DFT results

At the r2SCAN level, HfPd2Au in P4/mmm shows a lattice constant a of 3.447 Å, a lattice constant c of 5.707 Å, a density of 14.40 g/cm³, a mean distance to the nearest neighbour of 2.820 Å and a shortest distance between two atoms of 2.816 Å.
At the MACE-MPA-0 (machine-learned potential) level, FeCo2Ni4 in R3m (remark: without LO-TO splitting) shows a highest zone-center phonon of 269 cm-1.
At the PET-MAD-S 1.6 (machine-learned potential) level, MgCdHf2Pt3 in Pm shows a volume of 19 Å³/atom.
At the HSE03 level, a (0 1 0)-oriented surface of ordered Mg0.5Hg0.5Se in Cm (4.3 Å thick layer) shows a calculated band gap of 2.6 eV.
At the PBEsol+DMFT level, neutral manganese on the scandium site in Sc3Zr3MnAs2 in P31m (27 atoms per supercell) shows a largest lasting moment of a d shell in the paramagnet of 3.474 μB and a largest instantaneous moment of a d shell of 3.651 μB.
At the vdW-DF3-opt1 level, a (0 0 1)-oriented surface of ordered Sn0.25Ge0.75 in Cmcm (H-terminated 4.2 Å slab) shows an ionization potential of 5.0 eV.
At the BEEF-vdW level, IrCo4Pt in C2 shows a density of states within about 0.4 eV of the Fermi level of 1.225 states/eV per atom, a spin polarisation near the Fermi level of -40.83 % and a largest spin moment on one atom of 1.789 μB.
According to r2SCAN, SrMnSb2 in P4/nmm (remark: not the ground state) has a density of states within about 0.4 eV of the Fermi level of 0.435 states/eV per atom and a largest spin moment on one atom of 4.437 μB. In experiments on SrMnSb2 (orthorhombic Pnma), the ordered moment is 3.8 μB (for Mn, neutron diffraction).
At the PBEsol+SOC level, a (10-10)-oriented surface of Rb2PuCl6 in P-3m1 (12.5 Å thick layer) shows a surface energy of 0.1 J/m2.
According to r2SCAN, copper at the germanium position (site 2 of 3) in CaGeO3 wollastonite (1 out of 6) has a net spin moment of the cell of 3 μB and a largest spin moment on one atom of 1.085 μB.
According to r2SCAN+D3(BJ)-ATM, phosphorus at the antimony position (4-fold site) in Ba3Mg2Cu2Sb4 in P-3m1 (1 out of 16) has a substitution energy of -0.3 eV.
At the HSE06+D3 level, Ga2Te5 in Cmc21 shows a calculated smallest direct gap of 1.462 eV. Experiment gives Ga2Te5 (I4/m) a smallest direct gap of 1.36 eV (film, optical absorption corrected for scattering).
At the rev-vdW-DF2 level, a freestanding sheet of VSnSSe3 in Pm (1-layer-thick film) shows a work function of 5.7 eV.
According to r2SCAN+D3(BJ), a (10-10)-oriented surface of Mg3CuAl3Ge2 in P-62m (17.4 Å thick layer) has a calculated band gap of 0.0 eV.
According to HSE06, Ir substituting for Ga in SC16 GaAs in Pa-3 (1 in 16) (remark: doubtful: it includes the strain energy of another functional's geometry) has a substitution energy of 1.8 eV.
According to PBEsol+DMFT, lead at the thallium position (site 2 of 2) in CoTl2GeO6 in R3 (1 out of 8) has a largest lasting moment of a d shell in the paramagnet of 2.838 μB and a largest instantaneous moment of a d shell of 2.872 μB.
At the r2SCAN level, chlorine at the oxygen position (next to 5 Li and 1 Ru) in Li3RuO4 in P2/c (1 out of 16) shows a net spin moment of the cell of 1 μB and a largest spin moment on one atom of 1.658 μB.
At the r2SCAN+SOC level, a neutral hafnium monovacancy (next to 1 C and 3 N) in Hf2CN in R3m (28 atoms per supercell) shows a density of states within about 0.4 eV of the Fermi level of 0.225 states/eV per atom.
At the r2SCAN level, ScIrCoGa in F-43m (remark: without LO-TO splitting) shows a highest zone-center phonon of 293 cm-1.
According to PBEsol, a (1 0 0)-oriented surface of Sr2Ti2AsSbOF2 in I4mm (8.1 Å thick layer) has an electron affinity of 2.6 eV.
At the BLYP level, Ti4In in Immm (remark: doubtful: it includes the strain energy of another functional's geometry) shows a formation energy of 0.0 eV/atom.
At the rev-vdW-DF2 level, orthorhombic PtSi in Pnma shows a density of states within about 0.4 eV of the Fermi level of 0.255 states/eV per atom.
According to HSE06, a (0001)-oriented surface of TiGe2 in P6222 (11.3 Å thick layer) has a calculated band gap of 0.0 eV. Experiment gives bulk TiGe2 (Fddd) a band gap of 0 eV (metallic, no gap).
According to PBEsol, the (110) surface of PuIn in P4/mmm (6.6 Å film) has a magnetic moment of 2.9 μB/atom.
According to PBEsol, vanadium at the titanium position (8-fold site) in Ti5Ge3 in P63/mcm (1 out of 20) has a substitution energy of 0.3 eV.
At the BLYP level, a neutral rhodium monovacancy in Mg2TiRh4In in P4/mmm (32 atoms per supercell) shows a density of states within about 0.4 eV of the Fermi level of 0.320 states/eV per atom.
At the HISS+SOC level, a (1 1 0)-oriented surface of LiZrRhSn in F-43m (4.5 Å thick layer) shows an electron affinity of 2.6 eV.
According to vdW-DF-cx, a (0 1 0)-oriented surface of Sr3Cu2O5 in Immm (5.9 Å thick layer) has a calculated band gap of 0.2 eV.
According to r2SCAN, BaMnS2O8 in P321 has a calculated widest gap near the Fermi level of 4.106 eV and a calculated gap between filled and empty levels of 4.106 eV.
At the r2SCAN level, Hg2OS in I-42d shows a bulk modulus of 75 GPa.
According to r2SCAN+rVV10, a neutral zirconium self-interstitial in SnZrO3 in R-3 (40-atom simulation cell, with respect to the elemental phases) has a formation energy of -1.5 eV.
At the r2SCAN level, neutral tantalum on the niobium site (next to 4 Nb and 4 Ta) in TaNb2 in Cmmm (24 atoms per supercell) shows a density of states within about 0.4 eV of the Fermi level of 1.318 states/eV per atom.